PBE gives hexagonal close-packed Li a volume of 20.1 Å³/atom. Experimentally, Li (P63/mmc) has a volume of 21.34 Å³/atom (78 K, diffraction).